First-principles data

KGaTe₂ [I4̄2d] by r²SCAN -> net spin moment 0.00 Bohr magnetons per atom
LiMgBN₂ [I4̄m2] by HSE -> calculated direct band gap 4.69 eV, calculated density 1.85 g/cm^3; vs experiment: LiMgBN2 (tetragonal): density 1.81 g/cm³ (X-ray density)
Y2SiI2 [P-3m1] by HSE -> calculated bandgap 0.42 eV
CrRh₆ZnC [F4̄3m] by GGA-PBE -> largest local moment 2.61 μB, saturation magnetization 0.18 T, spin polarization ratio at the Fermi energy (absolute value) 19 %, E(lowest non-FM order) − E(FM) 129 meV per magnetic atom
Os₂MnGe [Fm3̄m] by r²SCAN -> E_f -0.03 eV atom⁻¹
Li₂PtBr₆ [P3̄1m] by HSE06+D3 -> E_f -0.96 eV atom⁻¹
KSrCoH₆ [P6₃mc] by GGA-PBE -> calculated density 3.01 g/cm^3, atomization energy per atom 2.72 eV atom⁻¹
NaHf2BS2 [P-3m1] by r²SCAN -> E_f -1.42 eV atom⁻¹
SrYbSb [I4/mmm] by r²SCAN -> shear modulus μ 26.6 GPa, E 64 GPa
As₂TeSe₂ [C2/m] by HSE -> calculated direct band gap 0.97 eV
Fe3O4F [Cc] by r2SCAN+U -> calculated density 4.86 g/cm^3, energy relative to competing phases 43 meV atom⁻¹
L12 Mn3Ge [Pm-3m] by GGA-PBE -> largest local moment 2.84 μB, saturation magnetization 0.34 T, spin polarization ratio at the Fermi energy (absolute value) 10 %, E(lowest non-FM order) − E(FM) -59 meV per magnetic atom; vs experiment: ordered moment 0.87 μB (powder, for Mn, saturation magnetisation per Mn); Mn3Ge (D0_22, I4/mmm): saturation magnetisation 0.09 T (298 K)
Ca₂CoNiGe₄ [P2₁/m] by r²SCAN -> net spin moment 0.00 Bohr magnetons per atom
YCo2Si [R-3m] by GGA-PBE -> shear modulus μ 39 GPa, E 104 GPa
TiNi₄Si [Pmn2₁] by r²SCAN -> calculated bandgap 0.00 eV
KYTe2 [R-3m] by GGA-PBE -> net spin moment 0.00 Bohr magnetons per atom
BaPtTe [P213] by r2SCAN+rVV10 -> calculated bandgap 0.43 eV
La₂RuI₂ [P3̄m1] by GGA-PBE -> calculated density 5.52 g/cm^3, energy relative to competing phases 160 meV atom⁻¹, atomization energy per atom 4.46 eV atom⁻¹
LaPdGe₃ [I4mm] by r²SCAN -> E_f -0.71 eV atom⁻¹
Mg4TeSe3 [P-6m2] by r2SCAN+rVV10 -> calculated dE_g/d ln V 0.11 eV, dE_g/dP -1.8 meV per GPa, calculated volume deformation potential of the minimum direct band gap -4.49 eV
LiAlO₂ [I4₁/amd] by HSE -> calculated bandgap 8.15 eV
MgFeO3 [R3] by r2SCAN+U -> net spin moment 0.80 Bohr magnetons per atom
RbFe(S2O3)2 [C2/m] by r2SCAN+U -> mean atomic volume 17.7 A^3/atom
RbBr3 [R-3m] by HSE -> calculated direct band gap 3.29 eV
NaOH [P6₃/mcm] by r²SCAN -> mean atomic volume 9.6 A^3/atom; vs experiment: NaOH (P21/m): volume 10.98 Å³/atom (diffraction)
CsRbCl [R3m] by r2SCAN+rVV10 -> net spin moment 0.00 Bohr magnetons per atom
YSc2NbN4 [I4/mmm] by r²SCAN -> calculated density 5.74 g/cm^3, energy relative to competing phases 137 meV atom⁻¹, atomization energy per atom 6.55 eV atom⁻¹, DOS(EF) 0.30 per eV per atom
TiNbVMo [F4̄3m] by GGA-PBE -> largest local moment 1.21 μB, saturation magnetization 0.00 T, spin polarization ratio at the Fermi energy (absolute value) 0.0 %, E(lowest non-FM order) − E(FM) -23 meV per magnetic atom
ZnMn₄O₅ [I4̄] by PBE+U -> mean atomic volume 13.6 A^3/atom
ZrRhPb [F4̄3m] by r²SCAN -> mean atomic volume 22.0 A^3/atom
Cr₂OCl₂ [C2/c] by r2SCAN+U -> net spin moment 0.00 Bohr magnetons per atom
RuSbO₄ [I4₁md] by r²SCAN -> mean atomic volume 11.3 A^3/atom